First-principles data

Calculations on IrPdAl2 [Fm-3m] with r²SCAN yield a formation enthalpy of -0.91 eV per atom.
Calculations on La2RhCuAu [P21/m] with r²SCAN yield a formation enthalpy of -0.62 eV per atom.
With r²SCAN, we obtain for Sc2TiMnSi2 [P-4m2] a formation enthalpy of -0.71 eV per atom.
Experiment gives MnSe (Fm-3m) a formation enthalpy of -156.5 kJ/mol (powder, 298 K, Knudsen effusion at 1414-1628 K). Calculations on MnSe [P63mc] with r²SCAN yield a formation enthalpy of -0.94 eV per atom.
Calculations on Bi2Y2La [P4/mbm] with r²SCAN+rVV10 yield a formation enthalpy of -0.92 eV per atom.
Calculations on Sr2CuAuSb2 [P-6m2] with r²SCAN+rVV10 yield a formation enthalpy of -0.90 eV per atom.
Calculations on BaCuBr4 [I-4m2] with r²SCAN+rVV10 yield a formation enthalpy of -1.37 eV per atom.
With r²SCAN+rVV10, we obtain for In5NaI6 [C2/m] a formation enthalpy of -0.62 eV per atom.
Calculations on Zr2PuNa2S6 [C2/m] with r²SCAN yield a formation enthalpy of -1.83 eV per atom.
Calculations on Mg15Ag [P-6m2] with r²SCAN yield a formation enthalpy of -0.02 eV per atom.
With r²SCAN, we obtain for BaMg3 [Cmcm] a formation enthalpy of -0.02 eV per atom.
Calculations on SnAg2YSe4 [P2/m] with r²SCAN yield a formation enthalpy of -0.85 eV per atom.
With r²SCAN+rVV10, we obtain for ScYI4 [P2/m] a formation enthalpy of -1.35 eV per atom.
Calculations on C10H4N4S2 [P2_1/c] with r²SCAN+rVV10 yield a formation enthalpy of 0.12 eV per atom.
With r²SCAN+U, we obtain for MnPb9Ca5Si9O33 [P-6] a formation enthalpy of -2.67 eV per atom.
With r²SCAN+rVV10, we obtain for HgAsP [Cm] a formation enthalpy of 0.04 eV per atom.
With r²SCAN, we obtain for Mn5V4Ti [P4/mmm] a formation enthalpy of -0.21 eV per atom.
Calculations on CuRh2CoLa8 [P2/m] with r²SCAN yield a formation enthalpy of -0.27 eV per atom.
Calculations on Os2ScK3O9 [P-3m1] with r²SCAN yield a formation enthalpy of -1.92 eV per atom.
With r²SCAN, we obtain for Ca4ScZn5 [P4/mmm] a formation enthalpy of -0.25 eV per atom.
With r²SCAN+U+rVV10, we obtain for MoKOCl4 [P2_1/c] a formation enthalpy of -1.59 eV per atom.
With r²SCAN+rVV10, we obtain for NaBaLaBr6 [P-31c] a formation enthalpy of -2.19 eV per atom.
Calculations on Cs2NH5 [Cm] with r²SCAN yield a formation enthalpy of -0.29 eV per atom.
With r²SCAN, we obtain for Ag3Mg9Ca [C2/m] a formation enthalpy of -0.13 eV per atom.
Calculations on Cs3Ge2S4 [C2/c] with r²SCAN+rVV10 yield a formation enthalpy of -0.93 eV per atom.
With r²SCAN+rVV10, we obtain for Bi3AuRh [P2_1/c] a formation enthalpy of -0.08 eV per atom.
Calculations on NiSc2As2 [P6_3/mmc] with r²SCAN yield a formation enthalpy of -1.26 eV per atom.
With r²SCAN+rVV10, we obtain for C15H10F3NO2 [P2_1] a formation enthalpy of -0.30 eV per atom.
With r²SCAN+rVV10, we obtain for CdBiBr [Cm] a formation enthalpy of -0.46 eV per atom.
Calculations on Ga2Ni3Ca [P6/mmm] with r²SCAN yield a formation enthalpy of -0.46 eV per atom.
Calculations on SnInHf4 [Cmmm] with r²SCAN yield a formation enthalpy of -0.26 eV per atom.
With r²SCAN, we obtain for Fe14CoGe [Cmmm] a formation enthalpy of -0.05 eV per atom.